DFT results

* SrCu2O2 (space group I41/amd, tetragonal), geometry optimized with r2SCAN: r2SCAN0 calculated min. direct gap 4.17 eV; vs observed: band gap = 3.3 eV (298 K)
* rock-salt barium telluride: rev-vdW-DF2 formation enthalpy -1.84 eV atom⁻¹; vs observed: formation enthalpy = -266 kJ/mol (NaCl type (B1), 298 K)
* Ba5Nb4O15 (space group P-3m1, trigonal): vdW-DF3-opt2 unit-cell parameter a 5.797 Å, cell length c 11.769 Å; vs observed: a = 5.79, c = 11.794 Å (powder XRD)
* alpha-iron tetraphosphide (space group P21/c, monoclinic): r2SCANh calculated band gap 1.97 eV; vs observed: band gap = 0.32 eV (monoclinic, 300 K, thermal gap, twice the resistivity activation energy, resistivity vs temperature)
* tetragonal iron(II) telluride (space group P4/nmm, tetragonal): revPBE+D3 unit-cell parameter a 3.589 Å, cell length c 6.153 Å; vs observed: a = 3.82, c = 6.29 Å (295 K, powder X-ray diffraction)
* aluminum: OFR2 isotropic shear modulus 40.7 GPa, isotropic Young's modulus 106 GPa, ν (polycrystalline) 0.303, elastic constant C11 137 GPa, elastic constant C12 66.2 GPa, elastic constant C13 66.2 GPa; vs observed: shear modulus = 25 GPa, Young's modulus = 72 GPa (fcc, 298 K), Poisson's ratio = 0.345 (isotropic), C11 = 108 GPa (fcc), C12 = 61 GPa (face-centred cubic, literature experiment)
* CuAl2-type diiron boride: r2SCAN unit-cell parameter a 5.091 Å, cell length c 4.234 Å; vs observed: a = 5.109, c = 4.249 Å
* rock-salt lithium chloride: revPBE+D3 highest Γ-point phonon frequency including LO-TO splitting 421 cm^-1, ωLO(q → 0) 421 cm^-1; vs observed: zone-centre LO phonon = 398 cm⁻¹ (derived from TO frequency and measured dielectric constants, Lyddane-Sachs-Teller relation)
* rock-salt CaO (space group Fm-3m): r2SCAN isotropic Young's modulus 199 GPa, ν (polycrystalline) 0.215, elastic constant C11 231 GPa, elastic constant C12 59.5 GPa, elastic constant C13 59.5 GPa, elastic constant C33 231 GPa; vs observed: Young's modulus = 200 GPa (ceramic), Poisson's ratio = 0.218 (rock salt, single crystal, 298 K, Hill average from single-crystal constants, ultrasonic pulse), C11 = 221.89 GPa (rock salt, 298 K, sound velocities), C12 = 59 GPa (NaCl type, single crystal, 298 K, adiabatic)
* GdFe3(BO3)4 (space group R32): PBEsol elastic constant C33 197 GPa, elastic constant C44 40.7 GPa, elastic constant C66 59.7 GPa
* fluorite CdF2 (space group Fm-3m): revPBE+D3 optical dielectric constant 2.81; vs observed: electronic permittivity = 2.4 (fluorite, 80 K)
* Cs2PdSe8 (space group I41/acd, tetragonal), cell and ions relaxed in r2SCAN+rVV10: G₀W₀@r2SCAN, plus r2SCAN's shift by spin-orbit coupling calculated min. direct gap 2.20 eV
* silver orthophosphate (space group P-43n, cubic): rVV10 unit-cell parameter a 6.088 Å; vs observed: a = 6.004 Å (cubic, X-ray diffraction)
* β-triniobium octabromide: vdW-DF-cx formation enthalpy -0.97 eV atom⁻¹
* Ba3Dy2P4S16 (space group Pbcn, orthorhombic): MS2 unit-cell parameter a 19.252 Å, b-axis length 10.350 Å, cell length c 12.695 Å; vs observed: a = 19.112, b = 10.265, c = 12.602 Å (293 K, diffraction, on the paper's own axes)
* rubidium iron molybdate (space group P-3m1, trigonal): revTPSS unit-cell parameter a 5.737 Å, cell length c 7.659 Å; vs observed: a = 5.69, c = 7.48 Å